First-principles data

| Crystal | Space group | Case | lab value | Theory | Result |
|---|---|---|---|---|---|
| ordered Ga1.5Al0.5O3 | R3, rhombohedral | - | - | MACE-MPA-0 (machine-learned potential) | Hill shear modulus 100.4 GPa; Young's modulus (Voigt–Reuss–Hill average) 259.9 GPa; C11 381.4 GPa; C12 166.1 GPa; C13 119.6 GPa; C33 334.9 GPa |
| NbAs | I41md | - | - | PBE | Hill shear modulus 85.90 GPa; Young's modulus (Voigt–Reuss–Hill average) 218.5 GPa; C11 264.9 GPa; C12 137.1 GPa; C13 107.9 GPa; C33 215.3 GPa |
| zinc-blende GaN | F-43m | - | C11 = 285 GPa (4.7 K, picosecond acoustics); GaN (F-43m): Young's modulus = 293 GPa (film, Berkovich nanoindentation), C12 = 149 GPa (film, 515 nm, 295 K, surface Brillouin scattering), C44 = 157.7 GPa (film, 515 nm, 295 K, surface Brillouin scattering); GaN (wurtzite, P63mc): shear modulus = 121 GPa (single crystal, indentation) | PBE+D3(BJ) | Hill shear modulus 101.5 GPa; Young's modulus (Voigt–Reuss–Hill average) 255.9 GPa; C11 257.8 GPa; C12 138.6 GPa; C44 145.0 GPa |
| Fe2CoCu | Pmmm | - | - | PET-OMat-S (machine-learned potential) | Hill shear modulus 52.25 GPa; Young's modulus (Voigt–Reuss–Hill average) 140.0 GPa; Poisson's ratio (Voigt–Reuss–Hill average) 0.340; vL (polycrystal) 5.033 km s⁻¹; polycrystalline shear wave velocity 2.479 km s⁻¹; elastic Debye temperature θD 367.8 K |
| rock-salt BaSe | Fm-3m | - | - | SevenNet-0 (machine-learned potential) | Hill shear modulus 19.90 GPa; Young's modulus (Voigt–Reuss–Hill average) 51.29 GPa; C11 79.02 GPa; C12 21.20 GPa; C44 15.44 GPa; Poisson's ratio (Voigt–Reuss–Hill average) 0.289 |
| AlN (aluminum nitride) | - | - | shear modulus = 130 GPa (polycrystal, ultrasonic), Young's modulus = 350 GPa (typical value), Poisson's ratio = 0.237 (ceramic, sintered, 4-6 um grains, 1-2% voids), Vickers hardness = 1225 kgf/mm², or 12.01 GPa (hexagonal) | r2SCAN | Hill shear modulus 133.8 GPa; Young's modulus (Voigt–Reuss–Hill average) 331.7 GPa; total energy with respect to the NaCl-type structure -165.5 meV per atom; Poisson's ratio (Voigt–Reuss–Hill average) 0.239; empirically predicted hardness HV 20.21 GPa |
| Ba2NbSnO6 | P4/mmm, tetragonal | - | - | SevenNet-l3i5 (machine-learned potential) | Hill shear modulus 78.66 GPa; Young's modulus (Voigt–Reuss–Hill average) 197.2 GPa; C11 260.6 GPa; C12 62.98 GPa; C13 77.74 GPa; C33 242.5 GPa |
| cubic antiperovskite Ca3AsN | - | - | - | SevenNet-l3i5 (machine-learned potential) | Hill shear modulus 39.64 GPa; Young's modulus (Voigt–Reuss–Hill average) 95.13 GPa; C11 111.8 GPa; C12 23.36 GPa; C44 36.85 GPa |
| TaRhCo2 | P4/mmm, tetragonal | - | - | PET-OMat-S (machine-learned potential) | Hill shear modulus 134.6 GPa; Young's modulus (Voigt–Reuss–Hill average) 340.1 GPa; C11 367.7 GPa; C12 196.7 GPa; C13 172.5 GPa; C33 344.5 GPa |
| Mo3Pd | Pm-3m, cubic | - | - | EAM (force field) | Hill shear modulus 40.03 GPa; Young's modulus (Voigt–Reuss–Hill average) 110.2 GPa; C11 176.2 GPa; C12 134.2 GPa; C44 61.58 GPa; Poisson's ratio (Voigt–Reuss–Hill average) 0.376 |
| Ge2CO6 | C2, monoclinic | fixed Si2CO6 cell | - | PBEsol | Hill shear modulus 35.60 GPa; Young's modulus (Voigt–Reuss–Hill average) 95.54 GPa; Poisson's ratio (Voigt–Reuss–Hill average) 0.342; vL (polycrystal) 5.721 km s⁻¹; polycrystalline shear wave velocity 2.804 km s⁻¹ |
| BiSb (bismuth antimonide) | R3m, rhombohedral | - | - | PBEsol | Hill shear modulus 23.05 GPa; Young's modulus (Voigt–Reuss–Hill average) 58.74 GPa; C11 91.63 GPa; C12 28.62 GPa; C13 28.62 GPa; C33 51.02 GPa |
| Sr2TiSnO6 | P4/mmm, tetragonal | fixed Ba2TiSnO6 cell | - | MACE-MPA-0 (machine-learned potential) | Hill shear modulus 78.92 GPa; Young's modulus (Voigt–Reuss–Hill average) 192.3 GPa; C11 211.4 GPa; C12 63.87 GPa; C13 62.93 GPa; C33 222.4 GPa |
| HfTa2C3 | C2/m, monoclinic | - | - | PET-OMat-S (machine-learned potential) | Hill shear modulus 190.1 GPa; Young's modulus (Voigt–Reuss–Hill average) 466.7 GPa |
| KGaF4 (potassium tetrafluorogallate) | I-4m2, tetragonal | - | - | PBE | Hill shear modulus 7.45 GPa; Young's modulus (Voigt–Reuss–Hill average) 19.64 GPa; C11 36.09 GPa; C12 18.88 GPa; C13 8.30 GPa |
| ZrTaMoSi6 | P2, monoclinic | - | - | PET-OMAD-S (machine-learned potential) | Hill shear modulus 113.2 GPa; Young's modulus (Voigt–Reuss–Hill average) 276.1 GPa; Poisson's ratio (Voigt–Reuss–Hill average) 0.219; vL (polycrystal) 6.795 km s⁻¹; polycrystalline shear wave velocity 4.074 km s⁻¹; elastic Debye temperature θD 550.1 K |
| MgHg2ZnTe4 | Pmm2, orthorhombic | - | - | SevenNet-0 (machine-learned potential) | Hill shear modulus 11.30 GPa; Young's modulus (Voigt–Reuss–Hill average) 30.75 GPa |
| BiSbS2I2 | Pmn21, orthorhombic | - | - | PBE+D3(BJ) | Hill shear modulus 12.57 GPa; Young's modulus (Voigt–Reuss–Hill average) 31.72 GPa; Poisson's ratio (Voigt–Reuss–Hill average) 0.261 |
| B1 vanadium carbide | - | - | shear modulus = 157 GPa (298 K), Young's modulus = 430 GPa (cubic), Poisson's ratio = 0.22 (298 K) | PET-OMAD-S (machine-learned potential) | Hill shear modulus 177.5 GPa; Young's modulus (Voigt–Reuss–Hill average) 440.5 GPa; C11 587.2 GPa; C12 131.8 GPa; C44 150.1 GPa; Poisson's ratio (Voigt–Reuss–Hill average) 0.241 |
| ordered Ge1.5Si1.5N4 | R3, rhombohedral | - | - | MACE-MPA-0 (machine-learned potential) | Hill shear modulus 118.2 GPa; Young's modulus (Voigt–Reuss–Hill average) 299.7 GPa; C11 394.8 GPa; C12 136.5 GPa; C13 110.7 GPa; C33 428.5 GPa |
| Ta3Te4 | P63/m | - | - | MACE-MPA-0 (machine-learned potential) | Hill shear modulus 33.79 GPa; Young's modulus (Voigt–Reuss–Hill average) 85.01 GPa; C11 81.36 GPa; C12 30.85 GPa; C13 50.41 GPa; C33 125.1 GPa |
| AuNi3 | Pmmm, orthorhombic | - | - | PET-OMat-S (machine-learned potential) | Hill shear modulus 55.99 GPa; Young's modulus (Voigt–Reuss–Hill average) 152.1 GPa; Poisson's ratio (Voigt–Reuss–Hill average) 0.358; vL (polycrystal) 4.543 km s⁻¹; polycrystalline shear wave velocity 2.134 km s⁻¹; elastic Debye temperature θD 307.4 K |
| ordered Sn0.75Si0.25O2 | C2, monoclinic | - | - | SevenNet-l3i5 (machine-learned potential) | Hill shear modulus 41.70 GPa; Young's modulus (Voigt–Reuss–Hill average) 110.5 GPa; Poisson's ratio (Voigt–Reuss–Hill average) 0.324; vL (polycrystal) 5.505 km s⁻¹; polycrystalline shear wave velocity 2.807 km s⁻¹; elastic Debye temperature θD 394.3 K |
| CoFePdNi5 | P4/mmm | - | - | MACE-MPA-0 (machine-learned potential) | Hill shear modulus 99.94 GPa; Young's modulus (Voigt–Reuss–Hill average) 258.2 GPa; C11 295.5 GPa; C12 163.5 GPa; C13 160.3 GPa; C33 298.3 GPa |